{"formula": "Ca2HfVN4", "sg": "P2/m, #10", "xc": "BEEF-vdW", "volume [Å³/atom]": 12.1}
{"formula": "BaGa2As2", "sg": "R-3m, #166", "xc": "GGA-PBEsol", "elastic constant C44 [GPa]": 40.86, "Poisson's ratio (Hill average)": 0.230, "longitudinal speed of sound in a polycrystal [km/s]": 4.240, "transverse speed of sound in a polycrystal [km/s]": 2.512, "elastic Debye temperature [K]": 281.6}
{"formula": "Y3PdZn2", "sg": "P-3m1", "xc": "r2SCAN meta-GGA", "density of states within about 0.2 eV of the Fermi level [states/eV per atom]": 0.513, "Drude plasma energy (mean over directions) [eV]": 4.018, "Drude plasma energy (in the basal plane) [eV]": 4.112, "Drude plasma energy (along c) [eV]": 3.825, "resistivity times mean free path, ρλ (mean over directions) [10⁻¹⁶ Ω m²]": 16.37, "resistivity times mean free path, ρλ (in the basal plane) [10⁻¹⁶ Ω m²]": 15.76}
{"formula": "4H-carborundum", "case": "+0.5% biaxial strain in the (10-10) plane", "lab value": "unstrained SiC (cubic, F-43m): smallest direct gap 6.0 eV (300 K)", "xc": "HSE03", "computed smallest direct gap [eV]": 4.140}
{"formula": "Rb2AcYTe4", "sg": "P2/m, #10", "xc": "SevenNet-l3i5 (machine-learned potential)", "shear modulus (Hill average) [GPa]": 10.83, "Young's modulus (Hill average) [GPa]": 27.89, "Poisson's ratio (Hill average)": 0.288, "longitudinal speed of sound in a polycrystal [km/s]": 2.701, "transverse speed of sound in a polycrystal [km/s]": 1.475, "elastic Debye temperature [K]": 141.4}
{"formula": "KNa2AsS4", "sg": "I-42m, #121", "xc": "PET-MAD-S 1.6 (machine-learned potential)", "volume [Å³/atom]": 25.9}
{"formula": "hexacelsian (barium aluminum silicate)", "sg": "P-3, #147", "xc": "HSE06 hybrid DFT", "computed smallest direct gap [eV]": 6.896}
{"formula": "MgGa4P4S", "sg": "R3m, #160", "xc": "GGA-PBEsol", "electron effective mass [m_e]": 0.18}
{"formula": "In2AlSb3", "sg": "Imm2", "xc": "GGA-PBEsol", "volume [Å³/atom]": 32.6}
{"formula": "Sc2CuAl3", "sg": "R-3m, #166", "xc": "r2SCAN meta-GGA", "density [g/cm³]": 3.806, "mean distance to the nearest neighbour [Å]": 2.734, "lattice constant a [Å]": 5.326, "lattice constant c [Å]": 12.49, "mean distance from the Cu site to its 6 nearest neighbours [Å]": 2.588}
{"formula": "SrPtGa", "sg": "P-6m2, #187", "xc": "PET-OMAD-S (machine-learned potential)", "remark": "without LO-TO splitting", "highest zone-center phonon [cm-1]": 210}
{"formula": "CaMg2CdO4", "sg": "Cmmm, #65", "xc": "MACE-MPA-0 (machine-learned potential)", "highest zone-centre vibration of the computed cell [cm⁻¹]": 555.4, "energy of mixing from CaMg3O4 and CaCd3O4 in the Cmmm structure [meV/atom]": 92.34}
{"formula": "K5RbOTe2", "sg": "I4mm, #107", "xc": "GGA-PBEsol", "bulk modulus [GPa]": 14}
{"formula": "PtAu5", "sg": "Cmmm", "case": "-1.2% biaxial strain in the (100) plane", "xc": "HSE06 hybrid DFT", "computed band gap [eV]": 0.00}
{"formula": "NbCdI4", "sg": "C2/m, #12", "xc": "DFT-LDA", "lowest optical phonon at the zone centre (negative if imaginary) [cm⁻¹]": 49.85}
{"formula": "HfV2S4Se2", "sg": "P-3m1, #164", "case": "on the lattice of HfZr2S4Se2", "xc": "r2SCAN+D3(BJ)", "computed band gap [eV]": 0.00}
{"formula": "SrCu2GaSn", "sg": "Imm2, #44", "case": "on the lattice of SrAg2GaSn", "xc": "HSE06 hybrid DFT", "density of states within about 0.2 eV of the Fermi level [states/eV per atom]": 0.418}
{"formula": "GeSiCSn", "sg": "Cc, #9", "case": "at 2.5 GPa", "xc": "GGA-PBEsol", "volume [Å³/atom]": 17.3}
{"formula": "BaCu2GeS4", "sg": "P3121", "case": "+1.6% biaxial strain in the (0001) plane, other dimensions held", "lab value": "unstrained BaCu2GeS4 (P3121): band gap 2.47 eV (powder)", "xc": "revPBE0", "computed band gap [eV]": 3.10}
{"formula": "Y2CoCuC", "sg": "P4/mmm, #123", "xc": "rSCAN", "density of states within about 0.2 eV of the Fermi level [states/eV per atom]": 0.360}
{"formula": "MgCr2SnO6", "sg": "R3", "xc": "HSE06 hybrid DFT", "volume [Å³/atom]": 10.4}
{"formula": "Sc2IrAg", "sg": "P4/mmm, #123", "xc": "HSE06 hybrid DFT", "bulk modulus [GPa]": 131}
{"formula": "RbLuS2", "sg": "P63/mmc, #194", "case": "on the lattice of RbScS2", "lab value": "RbLuS2 (R-3m): optical gap 4.0 eV (at room temperature, from photoluminescence excitation spectra, on an Eu-doped single crystal)", "xc": "r2SCAN meta-GGA", "computed band gap [eV]": 2.45}
{"formula": "Zn4S3O", "sg": "P63mc, #186", "xc": "r2SCAN meta-GGA", "highest zone-centre vibration of the computed cell [cm⁻¹]": 454.8, "energy of mixing from ZnO and ZnS in the P63mc structure [meV/atom]": 50.87}
{"formula": "BaAgSn", "sg": "P-6m2, #187", "xc": "WC", "mean Fermi velocity [10⁵ m/s]": 5.526}
{"formula": "CdZn4SSe4", "sg": "R3m, #160", "xc": "MACE-MPA-0 (machine-learned potential)", "shear modulus (Hill average) [GPa]": 22.54, "Young's modulus (Hill average) [GPa]": 59.27, "elastic constant C11 [GPa]": 88.73, "elastic constant C12 [GPa]": 36.31, "elastic constant C13 [GPa]": 31.53, "elastic constant C33 [GPa]": 105.3}
{"formula": "CoAl2", "sg": "Fm-3m, #225", "case": "on the lattice of PtAl2", "xc": "DFT-LDA", "density of states within about 0.2 eV of the Fermi level [states/eV per atom]": 0.704, "mean Fermi velocity [10⁵ m/s]": 5.244, "largest spin moment on one atom [μB]": 0.000}
{"formula": "Ta5Ru", "sg": "P4/mmm, #123", "xc": "r2SCAN meta-GGA", "lattice constant a [Å]": 3.221, "lattice constant c [Å]": 9.941, "density [g/cm³]": 16.20, "mean distance to the nearest neighbour [Å]": 2.802}
{"formula": "BaPtGe3", "sg": "I4mm, #107", "xc": "PBEsol+SOC", "density of states within about 0.2 eV of the Fermi level [states/eV per atom]": 0.348}
{"formula": "Cs5HBr3F", "sg": "Cm, #8", "xc": "GGA-PBEsol", "bulk modulus [GPa]": 11}
{"formula": "In5Al2P4As3", "sg": "R3m", "xc": "PET-OMAD-S+D3(BJ) (machine-learned potential)", "lowest optical phonon at the zone centre (negative if imaginary) [cm⁻¹]": 27.15}
{"formula": "La3Y2Si2O12", "sg": "C2/m, #12", "xc": "r2SCAN meta-GGA", "formation energy [eV/atom]": -3.37}